With GGA-PBE, we obtain for the (001) palladium surface (5.9 Å thin film) a DOS near E$_{F}$ (about ±0.2 eV) of 2.293 states/eV per atom.
Calculations on Ge3 N8 Si1 Sn2 [Pm] with HSE yield a calculated energy gap of 2.57 eV.
Calculations on the (11$\bar{2}$0) Cd5 S1 Se2 Te2 surface [R3m] (8.9 Å thin film) with GGA-PBE yield an ionization potential of 5.55 eV.
With PBE+D3(BJ), we obtain for a freestanding sheet of Nb1 S2 Se2 Sn1 [Pm] (layer count 1) a cleavage energy E$_{cl}$ of 0.39 J m-2.
With r²SCAN, we obtain for a neutral F interstitial in Cd3BeS2Se2 [Cmm2] (32-atom cell, from the pure elements) a formation energy of -1.93 eV.
Calculations on Hf4 S10 Zr1 [C2/m] with MACE-MPA-0+D3(BJ) (machine-learned potential) yield a cell volume per atom of 21.7 A^3/atom.
With r²SCAN, we obtain for the (0001) surface of α-Ti [P63/mmc] (20.9 Å film) a DOS near E$_{F}$ (about ±0.2 eV) of 1.209 states/eV per atom.
Calculations on the (010) ditantalum pentoxide surface [Cmmm] (6.5 Å thin film) with HSE06@PBE yield a CBM depth below vacuum of 3.04 eV. Experimentally, Ta2O5 (phase not stated) has an electron affinity of 3.2 eV.
Calculations on the (10-10) surface of MnPtTe2 [P-3m1] (3.7 Å film) with GGA-PBE yield a surface energy of 0.24 J m-2.
Calculations on the (11-20) surface of Al2AsSb [R3m] (10.5 Å film) with optB88-vdW yield a calculated energy gap of 0.61 eV.
With GGA-PBEsol, we obtain for a copper atom occupying a platinum lattice site (Cu$_{Pt}$) (next to 4 Ni, 4 Pd and 4 Pt) in Co1 Ni3 Pd1 Pt3 [P$\bar{4}$m2] (x_Cu = 16.7%) a lattice parameter a of 3.684 Å, a c lattice constant of 7.411 Å, a mean dopant–neighbour distance over the 12 closest atoms of 2.664 Å and a change in cell volume per atom of -1.796 %.
With PW91, we obtain for the (10$\bar{1}$0) wurtzite cadmium(II) telluride surface [P6$_{3}$mc] (4.0 Å thin film) a calculated minimum direct band gap of 1.877 eV. In the lab, CdTe (P63mc) shows a band gap of 1.47 eV (film, UV-Vis absorption).
With LDA, we obtain for the (11$\bar{2}$0) F2 Na1 Tl1 surface [R$\bar{3}$m] (7.0 Å thin film) a calculated minimum direct band gap of 2.842 eV.
With GGA-PBE, we obtain for Au8 K3 Na1 [P3m1] an enthalpy of formation of -0.31 eV/atom.
Calculations on Mn substituting for Zn (site 2 of 2) in CdHgZn2S4 [P3m1] (1 in 8) with r²SCAN yield a lattice parameter a of 3.980 Å, a c lattice constant of 13.21 Å, a mean dopant–neighbour distance over the 4 closest atoms of 2.435 Å and a change in cell volume per atom of 0.706 %.
With r²SCAN, we obtain for a manganese atom occupying a chromium lattice site (Mn$_{Cr}$) in magnesiochromite (magnesium chromite) (x_Mn = 25%) (remark: not the ground state) a lattice parameter a of 8.379 Å, a mean dopant–neighbour distance over the 6 closest atoms of 2.027 Å and a change in cell volume per atom of 0.733 %.
With WC, we obtain for Sb substituting for Se (3-fold site) in a sheet of Bi2Se3 (8.33% Sb) (remark: doubtful: the moment doesn't fit the electron count, so bands are partly filled on this k-mesh) a total spin moment m$_{s}$ of the cell of 0.648 μB and a maximum spin magnetic moment on a single atom of 0.198 μB.
With r²SCAN, we obtain for the (101) B2 Co2 Y1 surface [I4/mmm] (6.6 Å thin film) a DOS near E$_{F}$ (about ±0.2 eV) of 0.413 states/eV per atom.
Calculations on yttrium orthoniobate [P2/c] with PBE0@PBE yield a calculated minimum direct band gap of 6.490 eV. In experiments on YNbO4 (monoclinic fergusonite, C2/c), the band gap is 4.55 eV (powder, UV-vis diffuse reflectance).
With GGA-PBEsol, we obtain for a neutral ruthenium vacancy defect (v$_{Ru}$) in Al1 Nb1 Ru2 [P4/mmm] (32-atom supercell, elemental reference states) (remark: doubtful: it includes the strain energy of another functional's geometry) a formation energy of 2.22 eV.
Calculations on the (010) Co1 Fe1 surface [Cmmm] (4.0 Å thin film) with RPBE (remark: doubtful: it includes the strain energy of another functional's geometry) yield a surface energy of 2.21 J m-2.
With r²SCAN, we obtain for the (111) surface of Ca3Sr [Pm-3m] (12.9 Å film) a surface energy of 0.46 J m-2.
Calculations on a hafnium atom occupying a calcium lattice site (Hf$_{Ca}$) in C15 CaPd$_{2}$ [Fd$\bar{3}$m] (x_Hf = 25%) with r2SCAN+rVV10 yield a DOS near E$_{F}$ (about ±0.4 eV) of 0.471 states/eV per atom.
Calculations on the (11$\bar{2}$0) Mo1 N2 Nb1 surface [P$\bar{6}$m2] (8.9 Å thin film) with GGA-PBE yield a workfunction of 4.13 eV.